First-principles data

Task: estimate the rev-vdW-DF2 result for monoclinic ordered W₀.₅Mo₀.₅O₃ (No. 11) (+0.75% isotropic strain within the (001) plane).
Answer: average volume per atom 12.8 Å³/atom

Task: estimate the GGA-PBE result for trigonal scandium orthophosphate (No. 152) (15 GPa).
Answer: average volume per atom 9.8 Å³/atom
In the lab, ScPO4 (I41/amd) at ambient pressure shows a volume of 10.50 Å³/atom (diffraction).

Task: estimate the SevenNet-l3i5 (machine-learned potential) result for orthorhombic LuYAl₂O₆ (No. 51) (Pmma ordered phase, 33% dissimilar pairs).
Answer: average volume per atom 10.3 Å³/atom

Task: estimate the GGA-PBE result for rock-salt ScN (Fm-3m).
Answer: average volume per atom 11.5 Å³/atom
Experimentally, ScN (Fm-3m) has a volume of 10.94 Å³/atom (diffraction).

Q: What does rev-vdW-DF2 give for W2SSeTe2 (P3m1) (at 2 GPa)?
A: The average volume per atom is 21.2 Å³/atom.

Task: estimate the LDA result for Cd2PF (R-3m) (at 5 GPa).
Answer: average volume per atom 14.9 Å³/atom

Q: What does GGA-PBE give for hexagonal ordered CrP₀.₅As₀.₅ (No. 187)?
A: The average volume per atom is 14.9 Å³/atom.

Q: What does r²SCAN+D3(BJ) give for MgSnO2 (Pmm2) (Pmm2 order with 75% unlike pairs)?
A: The average volume per atom is 16.5 Å³/atom.

Q: What does LDA give for monoclinic AlB₃N₃P (No. 8) (uniaxially strained by -1% along [001])?
A: The average volume per atom is 8.3 Å³/atom.

Task: estimate the SevenNet-0 (machine-learned potential) result for monoclinic RuCo₂NiSi₈ (No. 8) (remark: doubtful: it relaxed to a cell whose proportions differ from the given one's by over 8%).
Answer: average volume per atom 13.4 Å³/atom

Q: What does GGA-PBE give for Zn2SnPCl3 (P4/mmm)?
A: The average volume per atom is 22.6 Å³/atom.

Q: What does GGA-PBE give for LaB5P (P4mm)?
A: The average volume per atom is 12.3 Å³/atom.

Task: estimate the GGA-PBEsol result for monoclinic ordered Na₀.₂₅Li₁.₇₅O (No. 8) (+0.5% isotropic strain within the (010) plane).
Answer: average volume per atom 9.0 Å³/atom

Q: What does MACE-MPA-0 (machine-learned potential) give for monoclinic CrMnPGe (No. 8) (remark: doubtful: it relaxed to a cell whose proportions differ from the given one's by over 8%)?
A: The average volume per atom is 13.0 Å³/atom.

Q: What does SevenNet-l3i5 (machine-learned potential) give for trigonal Cr₂WMoN₄ (No. 156) (-2% isotropic strain within the (0001) plane)?
A: The average volume per atom is 9.1 Å³/atom.

Task: estimate the SevenNet-0 (machine-learned potential) result for rhombohedral Y₃AlN₄ (No. 166).
Answer: average volume per atom 13.2 Å³/atom

Task: estimate the MACE-MPA-0 (machine-learned potential) result for tetragonal LaScAl₂O₆ (No. 121).
Answer: average volume per atom 10.4 Å³/atom

Task: estimate the GGA-PBEsol result for rhombohedral TiFeO₃ (No. 161).
Answer: average volume per atom 10.1 Å³/atom
Experiment gives TiFeO3 (R-3) a volume of 10.53 Å³/atom (diffraction).

Q: What does Vashishta (force field) give for zinc-blende InP (F-43m) (-1.2% biaxial strain in the (001) plane)?
A: The average volume per atom is 25.0 Å³/atom.
Experimentally, unstrained InP (F-43m) has a volume of 25.41 Å³/atom (diffraction).

Task: estimate the SevenNet-l3i5 (machine-learned potential) result for rhombohedral Na₂NbNO₆ (No. 155) (10 GPa).
Answer: average volume per atom 11.8 Å³/atom

Task: estimate the PBE+D3(BJ) result for trigonal bismuth monotelluride (No. 164) (-1% isotropic strain within the (0001) plane).
Answer: average volume per atom 33.2 Å³/atom
Experimentally, unstrained BiTe (P-3m1) has a volume of 33.94 Å³/atom (diffraction).

Task: estimate the rev-vdW-DF2 result for WNbSe2Te2 (P3m1).
Answer: average volume per atom 23.6 Å³/atom

Task: estimate the GGA-PBEsol result for cubic La₂FeAlO₆ (No. 225) (remark: doubtful).
Answer: average volume per atom 11.2 Å³/atom

Task: estimate the GGA-PBEsol result for trigonal Mg₂Zn₂SSe₃ (No. 156) (-0.5% isotropic strain within the (0001) plane).
Answer: average volume per atom 23.2 Å³/atom

Task: estimate the PET-OMat-S (machine-learned potential) result for Mn4Ir3RhSi4 (Pm) (-0.8% uniaxial strain along [010]).
Answer: average volume per atom 13.9 Å³/atom

Q: What does GGA-PBE give for orthorhombic TiTaAl₄ (No. 74)?
A: The average volume per atom is 16.1 Å³/atom.

Task: estimate the r²SCAN result for monoclinic ordered MoSi₀.₅Ge₁.₅ (No. 6) (+3% isotropic strain within the (001) plane).
Answer: average volume per atom 16.0 Å³/atom

Task: estimate the GGA-PBE result for hexagonal Tm₃Fe₁₃B₂ (No. 191).
Answer: average volume per atom 13.2 Å³/atom

Q: What does GGA-PBEsol give for trigonal hafnium orthosilicate (No. 150)?
A: The average volume per atom is 20.4 Å³/atom.
Measurements on HfSiO4 (I41/amd) find a volume of 10.73 Å³/atom (diffraction).

Task: estimate the GFN1-xTB (tight binding) result for CaF2-type nickel disilicide (uniaxially strained by -1.5% along [001]).
Answer: average volume per atom 14.9 Å³/atom
In the lab, unstrained NiSi2 (Fm-3m) shows a volume of 13.17 Å³/atom (diffraction).

Q: What does AM05 give for cubic barium hexaboride (No. 221)?
A: The average volume per atom is 10.9 Å³/atom.
When it is measured, the volume is 11.11 Å³/atom (diffraction).

Q: What does WC give for monoclinic ZrTaSi₂ (No. 11)?
A: The average volume per atom is 16.2 Å³/atom.